Simulation summary

1. pyrite-type TiO2 (Pa-3): DFT-PBE V/N 9.8 Å³ per atom [experiment: TiO2 (P42/mnm): volume = 10.40 Å³/atom (diffraction)]
2. Fe4Co (I4/mmm): SevenNet-l3i5 (machine-learned potential) V/N 11.8 Å³ per atom
3. wurtzite indium(III) antimonide: PET-MAD-S 1.6 (machine-learned potential) V/N 35.0 Å³ per atom [experiment: InSb (F-43m): volume = 33.98 Å³/atom (diffraction)]
4. theta-aluminium oxide: SevenNet-l3i5 (machine-learned potential) V/N 9.6 Å³ per atom [experiment: volume = 9.37 Å³/atom (diffraction)]
5. Cu3Li2NaCl6 (P31m): DFT-PBE V/N 21.6 Å³ per atom
6. ZnTe (P63mc): Stillinger-Weber (force field) V/N 28.4 Å³ per atom [experiment: ZnTe (F-43m): volume = 28.08 Å³/atom (diffraction)]
7. GeC7 (P-43m): PET-OMat-S (machine-learned potential) V/N 7.2 Å³ per atom
8. Cu3Ni2 (R-3m): DFT-PBEsol V/N 10.9 Å³ per atom
9. CuHf2 (C2/m): DFT-PBEsol V/N 18.2 Å³ per atom [experiment: CuHf2 (I4/mmm): volume = 18.64 Å³/atom (diffraction)]
10. Al6AsP2Sb3 (P31m): DFT-PBE V/N 25.7 Å³ per atom
11. monoclinic niobium(IV) telluride (C2/m): DFT-PBEsol V/N 25.1 Å³ per atom [experiment: volume = 26.20 Å³/atom (diffraction)]
12. Sc2O3 (scandium(III) oxide) (Pbcn): DFT-PBE V/N 11.6 Å³ per atom [experiment: Sc2O3 (Ia-3): volume = 11.96 Å³/atom (diffraction)]